Simulation summary

r2SCAN meta-GGA predicts that HfO6Y3 (P21/m) has an atomic volume of 13.1 Å³ per atom. r2SCAN meta-GGA predicts that Ag5Ba (P6/mmm) has an atomic volume of 22.7 Å³ per atom. In experiments on it, the volume is 22.42 Å³/atom (diffraction). r2SCAN+rVV10 predicts that La3Pd4Zn4 (Immm) has an atomic volume of 20.1 Å³ per atom. r2SCAN+rVV10 gives Cu2CdS2 (P-3m1) an atomic volume of 16.4 Å³ per atom.